Al2BP2As (space group P3m1, No. 156) by PET-MAD-S 1.6 (machine-learned potential) -> volume 18.3 Å³/atom
Y3Pd3Si2Ge (space group P-62m) by PET-OMat-S (machine-learned potential) -> volume 19.0 Å³/atom
BaMgPF (space group P4/nmm, No. 129) by DFT-PBEsol -> volume 21.5 Å³/atom
GeSc2Te4 (space group I-4, No. 82) by DFT-HSE06 -> volume 37.8 Å³/atom
TiWCo4Ru2Al4 (space group Pmm2, No. 25) by DFT-PBEsol -> volume 12.5 Å³/atom
ZnHfN2 (space group R-3m, No. 166) by PET-OMat-S (machine-learned potential) -> volume 14.0 Å³/atom
NaScAsPO7 (space group P1, No. 1) by DFT-r2SCAN -> volume 12.4 Å³/atom
Fe4CoNi3Pt4 (space group Imm2, No. 44) by MACE-MPA-0 (machine-learned potential) -> volume 13.1 Å³/atom
SrYAuSe2S (space group Pm) by SOGGA11 -> volume 26.2 Å³/atom
CoNiCu3Al5 (space group P4mm, No. 99) by PET-OMat-S (machine-learned potential) -> volume 12.6 Å³/atom
Rb2AsOF5 (space group I4mm, No. 107) by OFR2 -> volume 16.9 Å³/atom
TiVO4 (space group C2/m) by DFT-r2SCAN -> volume 11.7 Å³/atom
Cd4O2SeS (space group I-4, No. 82) by DFT-HSE06 -> volume 21.1 Å³/atom
Hf3Zr2S4Se6 (space group Cm) by rVV10 -> volume 24.8 Å³/atom
Ba4SrCa3Te8 (space group R-3m) by DFT-r2SCAN -> volume 38.8 Å³/atom
Ta3W2Al6 (space group Cmmm, No. 65) by PET-OMAD-S (machine-learned potential) -> volume 15.7 Å³/atom
Cu3SbTe3S (space group Cm, No. 8) by PET-OMat-S (machine-learned potential) -> volume 26.1 Å³/atom
RbZnInAs2 (space group C2/m) by DFT-r2SCAN -> volume 29.2 Å³/atom
Ca2Rh (space group I4/mcm) by DFT-PBEsol -> volume 24.7 Å³/atom
SrAu2Al (space group Cmcm, No. 63) by DFT-r2SCAN -> volume 23.6 Å³/atom
bcc tantalum metal by PET-MAD-S 1.6 (machine-learned potential) -> volume 18.1 Å³/atom; vs measured: volume 18.06 Å³/atom (diffraction)
rhombohedral lanthanum oxyfluoride by PET-OMat-S+D3(BJ) (machine-learned potential) -> volume 15.8 Å³/atom; vs measured: volume 15.96 Å³/atom (diffraction)
ordered CdS0.75Se0.25 (space group Pmmm, No. 47) by HSE03 -> volume 21.1 Å³/atom
SrGe2I3Br3 (space group Cm) by r2SCAN+rVV10 -> volume 35.3 Å³/atom
La4InTe3 (space group I4/mmm) by DFT-PBEsol -> volume 33.0 Å³/atom
K2AgAuS2 (space group Amm2, No. 38) by DFT-r2SCAN -> volume 25.4 Å³/atom
Cs4RbCuSb2 (space group R-3m) by optB88-vdW -> volume 42.3 Å³/atom
Ga2BiSb (space group P-4m2, No. 115) by DFT (LDA) -> volume 29.6 Å³/atom
SrLaAgZn (space group Pm) by DFT-r2SCAN -> volume 29.6 Å³/atom
K2ZnF4 (space group I4/mmm) by DFT-r2SCAN -> volume 15.3 Å³/atom; vs measured: volume 15.42 Å³/atom (diffraction)
LaPtNi2Pd2 (space group Cmmm) by DFT-r2SCAN -> volume 16.7 Å³/atom
Ag6SnSb (space group Pmm2, No. 25) by PET-OMat-S (machine-learned potential) -> volume 19.6 Å³/atom